First-principles data

According to r2SCAN meta-GGA, Cu3Ni3Sn2 (R3m) (under 4.5 GPa pressure) has a density of states within about 0.2 eV of the Fermi energy of 0.420 states/eV per atom. According to DFT (PBEsol), ordered NbAs0.75P0.25 (P1) (P1-type order, 44% pairs of dissimilar atoms) has a cell volume per atom of 16.7 Å³/atom. At the r2SCAN meta-GGA level, Al3Co (P4/mmm) (biaxially strained by +0.8% in the (001) plane) shows a strain perpendicular to the (001) plane of -0.822 %. At the SCAN level, A15 Nb3Ge (Pm-3n) (remark: doubtful: it includes the strain energy of another functional's geometry) shows a ΔHf of -0.36 eV per atom. According to PBE+D4, w-BN (P63mc) (+1.2% biaxial strain in the (0001) plane) (remark: without LO-TO splitting) has a highest phonon wavenumber at q = 0 (without LO–TO splitting) of 1106 cm⁻¹. Measurements on unstrained BN (hexagonal, AA' stacking, P63/mmc) find a highest zone-centre phonon of 1366 cm⁻¹ (Raman spectroscopy). According to BLYP, wurtzite AlP (P63mc) (uniaxially strained by +1% along [1-100]) has a lowest Γ-point phonon frequency excluding acoustic modes (imaginary reported as negative) of 113.2 cm⁻¹. According to DFT-LDA, AlC2Ti3 (P63/mmc) has a density of states within about 0.4 eV of the Fermi energy of 0.328 states/eV per atom. At the HSEsol level, an atomically thin sheet of Se2W shows an EA of 3.54 eV.